Calculated properties

HSE06@PBE run on w-BN in P6_3mc, #186, uniaxial [0001] strain of +3%, laterally clamped finished: calculated VBM–CBM gap = 6.5 eV [observed: unstrained BN (phase not stated): band gap 6.0 eV]
GGA-PBE run on Ba2 O6 Ti1 Zr1 in P4/mmm, #123, under biaxial strain of -2.4% in the (100) plane finished: calculated VBM–CBM gap = 2.3 eV [observed: unstrained Ba2 O6 Ti1 Zr1 (alloy, Pm-3m): band gap 3.3 eV (diffuse reflectance)]
GLLB-SC run on Ag1 Te2 Y1 in P-42_1m, #113, -2% uniaxial strain parallel to [110] finished: calculated VBM–CBM gap = 1.6 eV
PBEsol0 run on SrCeO3 in P3m1 finished: calculated VBM–CBM gap = 4.2 eV
HSE03 run on O6 Sr2 Ti1 Zr1 in P4/mmm, #123 finished: calculated VBM–CBM gap = 3.1 eV
GW (G₀W₀@PBE) run on Mg1 O2 Zn1 in P-4m2, #115, under biaxial strain of -2% in the (001) plane finished: calculated VBM–CBM gap = 3.6 eV [observed: Mg0.5Zn0.5O (alloy): band gap 4.5 eV (film)]
WC run on Ru4RhCoAl6 in P4mm finished: calculated VBM–CBM gap = 0.0 eV
r²SCAN run on Mn2 S1 Se1 in R-3m, #166, AFM stacking of FM (10-10) layers (remark: doubtful: so small a gap may close between the k-points) finished: calculated VBM–CBM gap = 0.1 eV